Within DFT-PBEsol, the (11-20) surface of InAlAsSb (space group R3m) (3.9 Å film) is found to have a specific surface energy of 0.36 J/m². Within DFT-PBEsol, the (11-20) NiMnTe2 surface (space group R-3m, no. 166) (3.8 Å film) (remark: doubtful) is found to have a calculated E_gap of 0.00 eV. Within DFT-PBE, the (1 1 0) zinc-blende SiGe surface (space group F-43m, no. 216) (15.9 Å film, hydrogen-capped) is found to have a calculated E_gap of 0.92 eV. Experiment gives Si0.5Ge0.5 (alloy, amorphous) an optical gap of 1.43 eV (film, hydrogenated a-Si,Ge:H, about 50 at.% Ge, magnetron sputtered, Tauc plot). Within SevenNet-0 (machine-learned potential), Ti2CdZnO6 (space group R3, no. 146) is found to have a formation energy from the elements of -2.36 eV per atom. A neutral C vacancy in LaB5C (space group P4mm) (56-atom cell, from the pure elements) was studied in PET-MAD-S 1.6 (machine-learned potential), where its defect formation enthalpy ΔH_f equals 0.33 eV. Within DFT (LDA), the (1 0 0) CdPt2Sr2 surface (space group Immm, no. 71) (4.5 Å film) is found to have a calculated E_gap of 0.00 eV. Within PBE+D3(BJ), an atomically thin sheet of GaIn2Se3 (space group Cm, no. 8) (1 layer) is found to have an average nearest-neighbor distance of 2.571 Å, a height difference Δz between the highest and lowest atoms of 5.566 Å, a unit cell dimension a of 3.942 Å and a b of 20.50 Å. Within DFT-r2SCAN, the (0 0 1) B-Ta2O5 surface (space group C2/c, no. 15) (8.0 Å film) is found to have an average nearest-neighbor distance of 1.845 Å, a distance between the top and bottom atomic planes of the slab of 9.154 Å and a smallest interatomic separation of 1.737 Å. the (11-20) Zn3MgO4 surface (space group P3m1, no. 156) (4.9 Å film) was studied in DFT-PBEsol, where its IP equals 5.84 eV. Within DFT-PBEsol, substitutional Nb in bcc W (6.25% Nb) is found to have a density of states within about 0.4 eV of the Fermi energy of 0.444 states/eV per atom. The (010) surface of Ta3CN2 (space group Amm2) (9.2 Å film) was studied in DFT-PBE, where its average nearest-neighbor distance equals 2.055 Å, its distance between the top and bottom atomic planes of the slab equals 8.254 Å and its smallest interatomic separation equals 1.981 Å. Within r2SCAN+rVV10, the (1 0 0) chalcostibite CuSbS2 surface (6.0 Å film) is found to have a calculated minimum direct band gap of 0.337 eV. Experiment gives bulk CuSbS2 (Pnma) a smallest direct gap of 1.45 eV (powder, diffuse reflectance).